DFT results

Ru5NbTa2Ti2 (space group P4/mmm) by GGA-PBEsol => minimum optical phonon frequency ω_min at the Γ point (imaginary modes negative) 44.37 cm-1
Cu2PdSc4Mg (space group R-3m) by PET-OMAD-S (machine-learned potential) => C44 24.97 GPa, polycrystalline Poisson's ratio ν (Hill average) 0.330, polycrystalline longitudinal sound velocity 4.966 km/s, transverse wave speed cT in a polycrystalline solid 2.502 km/s, Debye characteristic temperature from elastic data 318.5 K
RuLaCa2O6 (space group Pc) by PBEsol+DMFT (remark: not the ground state) => largest paramagnetic-state d-shell local moment at long times 2.392 μ_B, highest instantaneous on-site magnetic moment of the d electrons 2.701 μ_B
NaRb5O2Te (space group P4/mmm), neutral Te monovacancy, 36-atom host supercell, chemical potentials taken from the elemental phases by r²SCAN => energy of formation 3.90 eV
TeI4 (tellurium tetraiodide) (space group P-1), substitutional Sb on the Te site, 1-in-6 replacement by HSE06+D3(BJ) => calculated widest gap in the density of states around EF 1.556 eV, calculated highest occupied to lowest unoccupied eigenvalue gap 0.000 eV
FeKAs (space group P4/nmm), substitutional Co on the Fe site, 1-in-8 replacement by GGA-PBEsol => unit-cell edge length a 3.855 Å, cell parameter along the c axis 10.46 Å, avg. dopant–NN distance (4 neighbors) 2.303 Å, per-atom volume change ΔV/V0 0.229 %
ZrSeTe, two-dimensional structure by DFT-LDA => workfunction 5.15 eV
CrNaSe2 (space group R3m) by GGA-PBEsol => V/N 20.4 Å³/atom [measured: CrNaSe2 (R-3m): volume 20.50 Å³/atom (300 K, diffraction)]
Cu2NaH2Se2O10 (space group C2/m), neutral O monovacancy (site 1 of 4), cell size N_atoms = 34 by revPBE0 (remark: doubtful: a hybrid seldom loses a moment, so this one has probably kept a false state from its start) => calculated widest gap in the density of states around EF 1.203 eV, calculated highest occupied to lowest unoccupied eigenvalue gap 1.203 eV, total magnetization of the cell 0.000 μ_B, maximum atom-resolved spin moment 0.501 μ_B
Ga4In3ZnBa2 (space group P-4m2), neutral In monovacancy (4-fold site), cell size N_atoms = 30 by r²SCAN+SOC => density of states within about 0.4 eV of the Fermi energy 0.351 states/eV per atom
Ba2PoMnO6 (space group Fm-3m), neutral Po monovacancy, cell size N_atoms = 40 by r²SCAN (remark: not the ground state; doubtful: the moment doesn't fit the electron count, so bands are partly filled on this k-mesh) => total magnetization of the cell 9.828 μ_B, maximum atom-resolved spin moment 2.807 μ_B
YFe2Ge2 (space group I4/mmm) by GGA-PBEsol => unit-cell edge length a 3.945 Å, cell parameter along the c axis 9.940 Å [measured: a = 3.966, c = 10.43 Å (polycrystal, powder X-ray diffraction)]
AuPtCaSr, (110)-oriented film, ≈8 Å thick, Au → Cu substitution at the outermost Au sites by r²SCAN => calculated energy band gap 0.00 eV
ordered Sn0.25Ge0.75 (space group R-3m), neutral Sn on the Ge site (site 3 of 3), cell size N_atoms = 32 by r²SCAN => average displacement of first-nearest-neighbor atoms away from the defect site 0.115 Å, max. displacement of host atoms 0.140 Å
InSc2MgN (space group P4/mmm), neutral In on the Sc site, 30-atom host supercell, chemical potentials taken from the elemental phases by SevenNet-0 (machine-learned potential) => energy of formation 2.67 eV
CaSO4 (calcium sulfate) (space group P6422), substitutional Mg on the Ca site, 1-in-6 replacement by vdW-DF3-opt1 => calculated widest gap in the density of states around EF 5.478 eV, calculated highest occupied to lowest unoccupied eigenvalue gap 5.478 eV
InBPAs (space group Pmm2) by GGA-PBEsol => density of states within about 0.4 eV of the Fermi energy 0.139 states/eV per atom
AcCN2F (space group P21/m), Sb substituting for C, 1 in 6 by GGA-PBEsol => energy of substitution 4.69 eV
Cu2MnSiS4 (space group I-42m), In substituting for Si, 1 in 5 by vdW-DF2 => total magnetization of the cell 24 μ_B, maximum atom-resolved spin moment 4.156 μ_B
Al5Ni2Zr (space group I4/mmm), (100) slab, 8.0 Å thick film by PET-MAD-S 1.6 (machine-learned potential) => surface energy per unit area 1.86 J/m2
Ga7AuLa2 (space group P-4m2), neutral La monovacancy, cell size N_atoms = 30 by GGA-PBEsol => density of states within about 0.4 eV of the Fermi energy 0.338 states/eV per atom
Ni5Ge, (100)-oriented film, around 11 Å in thickness by HISS => net spin moment 0.58 μB per atom
AlGaZn2La (space group Imm2), (100) slab, 10.5 Å thick film by mBEEF => workfunction 3.94 eV
NbLi5O5 (space group C2/c) by DD-RSH-CAM => calculated widest gap in the density of states around EF 7.522 eV, calculated highest occupied to lowest unoccupied eigenvalue gap 7.522 eV
VNb4Ge3 (space group I4/mcm), (101) slab, 11.2 Å thick film by HSE => workfunction 4.10 eV
ordered Ge0.5Si2Sn0.5C2 (space group Cm), substitutional Al on the Ge site, 1-in-5 replacement by r²SCAN => energy of substitution 0.15 eV
Pt3Rh8 (space group C2/m), substitutional Au on the Rh site (site 1 of 4), 1-in-24 replacement by r²SCAN => density of states within about 0.4 eV of the Fermi energy 1.469 states/eV per atom
AgKSe (space group P4/nmm), (100) slab, 17.8 Å thick film by r²SCAN => electron affinity (EA) 2.82 eV
PdPtHfSc (space group F-43m) by optB86b-vdW => density of states within about 0.4 eV of the Fermi energy 0.854 states/eV per atom
TiBa2S3Se (space group Immm), substitutional Sb on the Se site, 1-in-5 replacement by GGA-PBEsol (remark: doubtful: it relaxed to a cell whose proportions differ from the given one's by over 8%) => calculated highest occupied to lowest unoccupied eigenvalue gap 0.000 eV
Sn4CuNi2 (space group R-3m), (10-11) slab, 3.6 Å thick film by HISS => density of states within about 0.2 eV of the Fermi energy 0.449 states/eV per atom
Nb3Ti4N7 (space group C2/m), neutral N monovacancy (site 2 of 4), 42-atom host supercell, chemical potentials taken from the elemental phases by r²SCAN => energy of formation 2.45 eV